DFT results

[PBEsol] Sn2GeSiO8 (Cmmm): incompressibility = 226 GPa
[PET-OMat-S (machine-learned potential)] TaMoN2 (P-6), +2% [11-20] uniaxial strain: mean atomic volume = 11 Å³ per atom
[r2SCAN] TaNbCN (P4/mmm), +1.2% biaxial strain in the (001) plane: mean atomic volume = 11 Å³ per atom
[SevenNet-0 (machine-learned potential)] Sr3HfZr2O9 (P4/mmm): wavenumber of the lowest-lying optical phonon at the Brillouin zone centre (negative if imaginary) = -68.41 cm⁻¹
[MACE-MPA-0 (machine-learned potential)] NbMo2 (Fmmm) (remark: without LO-TO splitting): highest-frequency Γ mode without LO–TO splitting = 218 cm⁻¹
[WC] PtNi5Al2 (R-3m), external pressure of 2 GPa: mean density of states in a window of roughly ±0.2 eV centred on EF = 0.769 states/eV per atom
[LDA] Sn2PbSi (R3m), constrained to the Sn2GeSi lattice: mean density of states in a window of roughly ±0.2 eV centred on EF = 0.144 states/eV per atom
[PBEsol] Mg5ZnO6 (Amm2): calculated E_gap = 2.1 eV
[PBE+D3(BJ)] ordered W0.25Mo0.75S2 (P-6m2): wavenumber of the lowest-lying optical phonon at the Brillouin zone centre (negative if imaginary) = 21.80 cm⁻¹
[optB86b-vdW] SnBiSbTe4 (R3m) (remark: doubtful: the gap is so narrow that the bands may be inverted): directional harmonic mean hole mass ⟨1/mh*⟩⁻¹ = 0.069 m₀
[PET-OMat-S (machine-learned potential)] 2-MnP4 (P-1): mean atomic volume = 15 Å³ per atom; vs measured: volume = 14.61 Å³/atom (diffraction)
[PBE] paraelectric lithium niobate, external pressure of 6 GPa: calculated lowest direct bandgap = 2.749 eV; vs measured: LiNbO3 (R3c) at ambient pressure: smallest direct gap = 3.8 eV (single crystal, optical absorption)
[PBE+D3(BJ)] HfSSe (P3m1), -1.5% biaxial strain in the (0001) plane: mean atomic volume = 22 Å³ per atom
[PBE] h-tungsten trioxide (P6/mmm): calculated lowest direct bandgap = 1.418 eV; vs measured: WO3 (P21/c): smallest direct gap = 3.5 eV (direct optical gap, photoelectrochemical)
[PBE] AgTiCo6C2 (P4/mmm) (remark: doubtful: it includes the strain energy of another functional's geometry): formation energy from the elements = 0.0 eV/atom
[PBE] AlBAs2 (P-4m2): calculated lowest direct bandgap = 0.687 eV
[PBE] tetragonal BaTiO3 (P4mm), +1.5% biaxial strain in the (001) plane, other dimensions held (remark: without LO-TO splitting): highest-frequency Γ mode without LO–TO splitting = 577 cm⁻¹; vs measured: unstrained BaTiO3 (P4mm): highest zone-centre phonon = 515 cm⁻¹ (single crystal, Raman)
[HSEsol] titanium disulfide (TiS2), freestanding sheet: calculated E_gap = 0.7 eV
[GFN1-xTB (tight binding)] B4AlNP4 (R3m): calculated lowest direct bandgap = 1.162 eV
[PBE] ordered Pd2Ge0.5Si0.5 (Pmmn): mean atomic volume = 15 Å³ per atom
[PBE] Pd5AuSn2 (Amm2): mean atomic volume = 17 Å³ per atom
[rev-vdW-DF2] ordered Si1.5Ge0.5C (P3m1), external pressure of 1 GPa: a = 3.023 angstrom, lattice parameter c = 20.91 angstrom, mass per unit volume = 3.632 g/cm3, mean nearest-neighbour distance = 1.976 angstrom, minimum first-shell distance around Si = 1.859 angstrom, maximum first-shell bond length around silicon = 1.901 angstrom
[LDA] β-quartz silica: mean atomic volume = 13 Å³ per atom; vs measured: volume = 13.23 Å³/atom (diffraction)
[rev-vdW-DF2] pyrochroite H2MnO2 (remark: not the ground state): incompressibility = 52 GPa; vs measured: bulk modulus = 41 GPa (powder, neutron diffraction under pressure)
[PBE] Bi2RuFeO6 (R3), +1.6% isotropic strain within the (0001) plane: strain perpendicular to the (0001) plane = -2.387 %
[vdW-DF-cx] CdB2CGe (Ima2), at 9 GPa: mean atomic volume = 12 Å³ per atom
[PBEsol] MgZnAsF (P3m1): calculated lowest direct bandgap = 1.044 eV
[PBE] ordered Mg0.5Zn0.5O (P3m1), -2.4% strain along [11-20], no Poisson relaxation: mean nearest-neighbour distance = 1.978 angstrom, minimum first-shell distance around O = 1.966 angstrom, maximum first-shell bond length around oxygen = 1.996 angstrom
[PBE] Nb4C2PS (P-6m2), under biaxial strain of +2.4% in the (0001) plane, other dimensions fixed: mean nearest-neighbour distance = 2.345 angstrom, minimum first-shell distance around S = 2.680 angstrom, maximum first-shell bond length around sulfur = 2.680 angstrom
[PET-OMat-S+D3(BJ) (machine-learned potential)] In3BN4 (Cmc21): formation energy from the elements = -0.1 eV/atom
[PBEsol] KEuPd5Cu5 (Cmm2): a = 5.417 angstrom, b = 9.053 angstrom, lattice parameter c = 8.085 angstrom, mass per unit volume = 8.719 g/cm3, mean nearest-neighbour distance = 2.591 angstrom, minimum first-shell distance around Eu = 3.054 angstrom
[RPBE] Pb2HfTiO6 (I4mm), -1% biaxial strain in the (100) plane (remark: doubtful): effective mass of electrons = 0.88 m₀